Simulation summary

Crystal; Symmetry; Functional; Remark; Result; measured
CsNiFeF6; Imma; HSE06; without scattering by spins; "lattice thermal conductivity κa at room temperature (Boltzmann transport, HSE06 hybrid functional) 1.32 W m-1 K-1; HSE06-BTE κl ∥ b at room temperature 1.54 W m-1 K-1; phonon thermal conductivity along c at room temperature from Boltzmann transport calculations with the HSE06 hybrid functional 1.35 W m-1 K-1; mean phonon thermal conductivity κph at room temperature for isotopically pure material (Boltzmann transport, HSE06) 1.40 W m-1 K-1; lattice thermal conductivity along the most conductive direction at room temperature from the Boltzmann transport equation with HSE06 1.54 W m-1 K-1"; -
Na₄Sn₅O₁₂; P1̄; HSE06; -; "lattice thermal conductivity κa at room temperature (Boltzmann transport, HSE06 hybrid functional) 1.67 W m-1 K-1; HSE06-BTE κl ∥ b at room temperature 1.46 W m-1 K-1; phonon thermal conductivity along c at room temperature from Boltzmann transport calculations with the HSE06 hybrid functional 1.39 W m-1 K-1; thermal-conductivity-weighted median phonon mean free path at room temperature from HSE06 BTE calculations 18.0 nm; mean phonon thermal conductivity κph at room temperature for isotopically pure material (Boltzmann transport, HSE06) 1.57 W m-1 K-1; Γ_4ph/Γ_total of heat-carrying modes (300 K, BTE, HSE06) 14.9 %"; -
CaBe₂P₂; P3̄m1; HSE06; -; "lattice thermal conductivity κa at room temperature (Boltzmann transport, HSE06 hybrid functional) 27.84 W m-1 K-1; HSE06-BTE κl ∥ b at room temperature 27.84 W m-1 K-1; phonon thermal conductivity along c at room temperature from Boltzmann transport calculations with the HSE06 hybrid functional 17.15 W m-1 K-1; thermal-conductivity-weighted median phonon mean free path at room temperature from HSE06 BTE calculations 31.4 nm; mean phonon thermal conductivity κph at room temperature for isotopically pure material (Boltzmann transport, HSE06) 25.08 W m-1 K-1; Γ_4ph/Γ_total of heat-carrying modes (300 K, BTE, HSE06) 6.4 %"; -
ZnAlAsS; R3m; HSE06; -; "lattice thermal conductivity κa at room temperature (Boltzmann transport, HSE06 hybrid functional) 17.93 W m-1 K-1; HSE06-BTE κl ∥ b at room temperature 17.93 W m-1 K-1; phonon thermal conductivity along c at room temperature from Boltzmann transport calculations with the HSE06 hybrid functional 17.84 W m-1 K-1; thermal-conductivity-weighted median phonon mean free path at room temperature from HSE06 BTE calculations 187.9 nm; mean phonon thermal conductivity κph at room temperature for isotopically pure material (Boltzmann transport, HSE06) 18.45 W m-1 K-1; Γ_4ph/Γ_total of heat-carrying modes (300 K, BTE, HSE06) 11.2 %"; -
Y2O2Se; P-3m1; HSE06; -; "lattice thermal conductivity κa at room temperature (Boltzmann transport, HSE06 hybrid functional) 14.75 W m-1 K-1; HSE06-BTE κl ∥ b at room temperature 14.75 W m-1 K-1; phonon thermal conductivity along c at room temperature from Boltzmann transport calculations with the HSE06 hybrid functional 12.86 W m-1 K-1; thermal-conductivity-weighted median phonon mean free path at room temperature from HSE06 BTE calculations 36.8 nm; mean phonon thermal conductivity κph at room temperature for isotopically pure material (Boltzmann transport, HSE06) 14.71 W m-1 K-1; Γ_4ph/Γ_total of heat-carrying modes (300 K, BTE, HSE06) 5.1 %"; -
Lu₂TiO₅; Ama2; HSE06; -; "lattice thermal conductivity κa at room temperature (Boltzmann transport, HSE06 hybrid functional) 7.23 W m-1 K-1; HSE06-BTE κl ∥ b at room temperature 4.42 W m-1 K-1; phonon thermal conductivity along c at room temperature from Boltzmann transport calculations with the HSE06 hybrid functional 4.26 W m-1 K-1; thermal-conductivity-weighted median phonon mean free path at room temperature from HSE06 BTE calculations 64.6 nm; mean phonon thermal conductivity κph at room temperature for isotopically pure material (Boltzmann transport, HSE06) 5.31 W m-1 K-1; Γ_4ph/Γ_total of heat-carrying modes (300 K, BTE, HSE06) 6.7 %"; -
La₃InTe₂; Immm; HSE06; "without scattering by electrons; metallic, and in good metals electrons carry most of the heat; the lattice part leaves out scattering by electrons, so may be too high"; "lattice thermal conductivity κa at room temperature (Boltzmann transport, HSE06 hybrid functional) 11.73 W m-1 K-1; HSE06-BTE κl ∥ b at room temperature 19.31 W m-1 K-1; phonon thermal conductivity along c at room temperature from Boltzmann transport calculations with the HSE06 hybrid functional 11.61 W m-1 K-1; mean phonon thermal conductivity κph at room temperature for isotopically pure material (Boltzmann transport, HSE06) 14.39 W m-1 K-1; lattice thermal conductivity along the most conductive direction at room temperature from the Boltzmann transport equation with HSE06 19.31 W m-1 K-1"; -
Sc2GeTe4; C2/m; HSE06; -; "lattice thermal conductivity κa at room temperature (Boltzmann transport, HSE06 hybrid functional) 0.79 W m-1 K-1; HSE06-BTE κl ∥ b at room temperature 1.04 W m-1 K-1; phonon thermal conductivity along c at room temperature from Boltzmann transport calculations with the HSE06 hybrid functional 0.84 W m-1 K-1; thermal-conductivity-weighted median phonon mean free path at room temperature from HSE06 BTE calculations 7.8 nm; mean phonon thermal conductivity κph at room temperature for isotopically pure material (Boltzmann transport, HSE06) 0.90 W m-1 K-1; Γ_4ph/Γ_total of heat-carrying modes (300 K, BTE, HSE06) 16.3 %"; -
chalcopyrite BeSnAs2; I-42d; HSE06; -; "lattice thermal conductivity κa at room temperature (Boltzmann transport, HSE06 hybrid functional) 28.20 W m-1 K-1; HSE06-BTE κl ∥ b at room temperature 28.20 W m-1 K-1; phonon thermal conductivity along c at room temperature from Boltzmann transport calculations with the HSE06 hybrid functional 25.04 W m-1 K-1; thermal-conductivity-weighted median phonon mean free path at room temperature from HSE06 BTE calculations 253.8 nm; mean phonon thermal conductivity κph at room temperature for isotopically pure material (Boltzmann transport, HSE06) 29.11 W m-1 K-1; Γ_4ph/Γ_total of heat-carrying modes (300 K, BTE, HSE06) 7.1 %"; -
La₂InTe; Cmcm; HSE06; "without scattering by electrons; metallic, and in good metals electrons carry most of the heat; the lattice part leaves out scattering by electrons, so may be too high"; "lattice thermal conductivity κa at room temperature (Boltzmann transport, HSE06 hybrid functional) 8.34 W m-1 K-1; HSE06-BTE κl ∥ b at room temperature 2.95 W m-1 K-1; phonon thermal conductivity along c at room temperature from Boltzmann transport calculations with the HSE06 hybrid functional 8.86 W m-1 K-1; mean phonon thermal conductivity κph at room temperature for isotopically pure material (Boltzmann transport, HSE06) 6.77 W m-1 K-1; lattice thermal conductivity along the most conductive direction at room temperature from the Boltzmann transport equation with HSE06 8.86 W m-1 K-1"; -
AgCd₂InS₄; Cm; HSE06; -; "lattice thermal conductivity κa at room temperature (Boltzmann transport, HSE06 hybrid functional) 1.97 W m-1 K-1; HSE06-BTE κl ∥ b at room temperature 2.66 W m-1 K-1; phonon thermal conductivity along c at room temperature from Boltzmann transport calculations with the HSE06 hybrid functional 2.05 W m-1 K-1; thermal-conductivity-weighted median phonon mean free path at room temperature from HSE06 BTE calculations 40.5 nm; mean phonon thermal conductivity κph at room temperature for isotopically pure material (Boltzmann transport, HSE06) 2.24 W m-1 K-1; Γ_4ph/Γ_total of heat-carrying modes (300 K, BTE, HSE06) 29.6 %"; -
Mg2AsN3; Cmc21; HSE06; -; "lattice thermal conductivity κa at room temperature (Boltzmann transport, HSE06 hybrid functional) 40.43 W m-1 K-1; HSE06-BTE κl ∥ b at room temperature 42.17 W m-1 K-1; phonon thermal conductivity along c at room temperature from Boltzmann transport calculations with the HSE06 hybrid functional 50.98 W m-1 K-1; thermal-conductivity-weighted median phonon mean free path at room temperature from HSE06 BTE calculations 145.6 nm; mean phonon thermal conductivity κph at room temperature for isotopically pure material (Boltzmann transport, HSE06) 45.80 W m-1 K-1; Γ_4ph/Γ_total of heat-carrying modes (300 K, BTE, HSE06) 2.3 %"; -
GeS₂; I4̄2d; HSE06; -; "lattice thermal conductivity κa at room temperature (Boltzmann transport, HSE06 hybrid functional) 7.21 W m-1 K-1; HSE06-BTE κl ∥ b at room temperature 7.21 W m-1 K-1; phonon thermal conductivity along c at room temperature from Boltzmann transport calculations with the HSE06 hybrid functional 8.94 W m-1 K-1; thermal-conductivity-weighted median phonon mean free path at room temperature from HSE06 BTE calculations 40.9 nm; mean phonon thermal conductivity κph at room temperature for isotopically pure material (Boltzmann transport, HSE06) 8.00 W m-1 K-1; Γ_4ph/Γ_total of heat-carrying modes (300 K, BTE, HSE06) 17.6 %"; -
scheelite-type BaWO4; I41/a; HSE06; -; "lattice thermal conductivity κa at room temperature (Boltzmann transport, HSE06 hybrid functional) 2.21 W m-1 K-1; HSE06-BTE κl ∥ b at room temperature 2.21 W m-1 K-1; phonon thermal conductivity along c at room temperature from Boltzmann transport calculations with the HSE06 hybrid functional 1.94 W m-1 K-1; thermal-conductivity-weighted median phonon mean free path at room temperature from HSE06 BTE calculations 14.8 nm; mean phonon thermal conductivity κph at room temperature for isotopically pure material (Boltzmann transport, HSE06) 2.13 W m-1 K-1; Γ_4ph/Γ_total of heat-carrying modes (300 K, BTE, HSE06) 9.7 %"; thermal conductivity 2.32 W/(m K) (in the basal plane, at 323 K, by the laser flash method, on a single crystal), thermal conductivity 2.26 W/(m K) (along c, at 323 K, by the laser flash method, on a single crystal)
Sr₃(BO₃)As; P6₃/mmc; HSE06; -; "lattice thermal conductivity κa at room temperature (Boltzmann transport, HSE06 hybrid functional) 2.62 W m-1 K-1; HSE06-BTE κl ∥ b at room temperature 2.62 W m-1 K-1; phonon thermal conductivity along c at room temperature from Boltzmann transport calculations with the HSE06 hybrid functional 2.26 W m-1 K-1; thermal-conductivity-weighted median phonon mean free path at room temperature from HSE06 BTE calculations 20.7 nm; mean phonon thermal conductivity κph at room temperature for isotopically pure material (Boltzmann transport, HSE06) 2.57 W m-1 K-1; Γ_4ph/Γ_total of heat-carrying modes (300 K, BTE, HSE06) 9.1 %"; -
Li₂SnSe₃; Cc; HSE06; -; "lattice thermal conductivity κa at room temperature (Boltzmann transport, HSE06 hybrid functional) 2.91 W m-1 K-1; HSE06-BTE κl ∥ b at room temperature 2.62 W m-1 K-1; phonon thermal conductivity along c at room temperature from Boltzmann transport calculations with the HSE06 hybrid functional 4.03 W m-1 K-1; thermal-conductivity-weighted median phonon mean free path at room temperature from HSE06 BTE calculations 61.7 nm; mean phonon thermal conductivity κph at room temperature for isotopically pure material (Boltzmann transport, HSE06) 3.12 W m-1 K-1; Γ_4ph/Γ_total of heat-carrying modes (300 K, BTE, HSE06) 14.0 %"; -
CuCrSe₂; R3m; HSE06; without scattering by spins; "lattice thermal conductivity κa at room temperature (Boltzmann transport, HSE06 hybrid functional) 2.42 W m-1 K-1; HSE06-BTE κl ∥ b at room temperature 2.42 W m-1 K-1; phonon thermal conductivity along c at room temperature from Boltzmann transport calculations with the HSE06 hybrid functional 1.64 W m-1 K-1; mean phonon thermal conductivity κph at room temperature for isotopically pure material (Boltzmann transport, HSE06) 2.17 W m-1 K-1; lattice thermal conductivity along the most conductive direction at room temperature from the Boltzmann transport equation with HSE06 2.42 W m-1 K-1"; -
NiSO₄; Cmcm; HSE06; without scattering by spins; "lattice thermal conductivity κa at room temperature (Boltzmann transport, HSE06 hybrid functional) 9.42 W m-1 K-1; HSE06-BTE κl ∥ b at room temperature 7.66 W m-1 K-1; phonon thermal conductivity along c at room temperature from Boltzmann transport calculations with the HSE06 hybrid functional 6.58 W m-1 K-1; mean phonon thermal conductivity κph at room temperature for isotopically pure material (Boltzmann transport, HSE06) 8.03 W m-1 K-1; lattice thermal conductivity along the most conductive direction at room temperature from the Boltzmann transport equation with HSE06 9.42 W m-1 K-1"; -
ScAlN₂; Pmc2₁; HSE06; -; "lattice thermal conductivity κa at room temperature (Boltzmann transport, HSE06 hybrid functional) 61.50 W m-1 K-1; HSE06-BTE κl ∥ b at room temperature 40.25 W m-1 K-1; phonon thermal conductivity along c at room temperature from Boltzmann transport calculations with the HSE06 hybrid functional 58.61 W m-1 K-1; thermal-conductivity-weighted median phonon mean free path at room temperature from HSE06 BTE calculations 79.5 nm; mean phonon thermal conductivity κph at room temperature for isotopically pure material (Boltzmann transport, HSE06) 53.51 W m-1 K-1; Γ_4ph/Γ_total of heat-carrying modes (300 K, BTE, HSE06) 3.0 %"; -
AgSnON; Pmc2₁; HSE06; -; "lattice thermal conductivity κa at room temperature (Boltzmann transport, HSE06 hybrid functional) 8.69 W m-1 K-1; HSE06-BTE κl ∥ b at room temperature 4.88 W m-1 K-1; phonon thermal conductivity along c at room temperature from Boltzmann transport calculations with the HSE06 hybrid functional 8.15 W m-1 K-1; thermal-conductivity-weighted median phonon mean free path at room temperature from HSE06 BTE calculations 26.4 nm; mean phonon thermal conductivity κph at room temperature for isotopically pure material (Boltzmann transport, HSE06) 7.34 W m-1 K-1; Γ_4ph/Γ_total of heat-carrying modes (300 K, BTE, HSE06) 23.4 %"; -
InV₃O₈; P1; HSE06; without scattering by spins; "lattice thermal conductivity κa at room temperature (Boltzmann transport, HSE06 hybrid functional) 3.97 W m-1 K-1; HSE06-BTE κl ∥ b at room temperature 3.91 W m-1 K-1; phonon thermal conductivity along c at room temperature from Boltzmann transport calculations with the HSE06 hybrid functional 2.73 W m-1 K-1; mean phonon thermal conductivity κph at room temperature for isotopically pure material (Boltzmann transport, HSE06) 3.61 W m-1 K-1; lattice thermal conductivity along the most conductive direction at room temperature from the Boltzmann transport equation with HSE06 4.32 W m-1 K-1"; -
SrGd₂O₄; Pnma; HSE06; without scattering by spins; "lattice thermal conductivity κa at room temperature (Boltzmann transport, HSE06 hybrid functional) 1.82 W m-1 K-1; HSE06-BTE κl ∥ b at room temperature 4.05 W m-1 K-1; phonon thermal conductivity along c at room temperature from Boltzmann transport calculations with the HSE06 hybrid functional 1.66 W m-1 K-1; mean phonon thermal conductivity κph at room temperature for isotopically pure material (Boltzmann transport, HSE06) 2.52 W m-1 K-1; lattice thermal conductivity along the most conductive direction at room temperature from the Boltzmann transport equation with HSE06 4.05 W m-1 K-1"; -
Cd4ZnS5; R3m; HSE06; -; "lattice thermal conductivity κa at room temperature (Boltzmann transport, HSE06 hybrid functional) 9.95 W m-1 K-1; HSE06-BTE κl ∥ b at room temperature 9.95 W m-1 K-1; phonon thermal conductivity along c at room temperature from Boltzmann transport calculations with the HSE06 hybrid functional 9.32 W m-1 K-1; thermal-conductivity-weighted median phonon mean free path at room temperature from HSE06 BTE calculations 163.8 nm; mean phonon thermal conductivity κph at room temperature for isotopically pure material (Boltzmann transport, HSE06) 10.09 W m-1 K-1; 4ph share of heat-carrying phonon scattering at room temperature in HSE06 23 %"; -
Rb₂Te₃; Pnma; HSE06; -; "lattice thermal conductivity κa at room temperature (Boltzmann transport, HSE06 hybrid functional) 0.35 W m-1 K-1; HSE06-BTE κl ∥ b at room temperature 0.34 W m-1 K-1; phonon thermal conductivity along c at room temperature from Boltzmann transport calculations with the HSE06 hybrid functional 0.24 W m-1 K-1; thermal-conductivity-weighted median phonon mean free path at room temperature from HSE06 BTE calculations 5.6 nm; mean phonon thermal conductivity κph at room temperature for isotopically pure material (Boltzmann transport, HSE06) 0.31 W m-1 K-1; Γ_4ph/Γ_total of heat-carrying modes (300 K, BTE, HSE06) 15.9 %"; -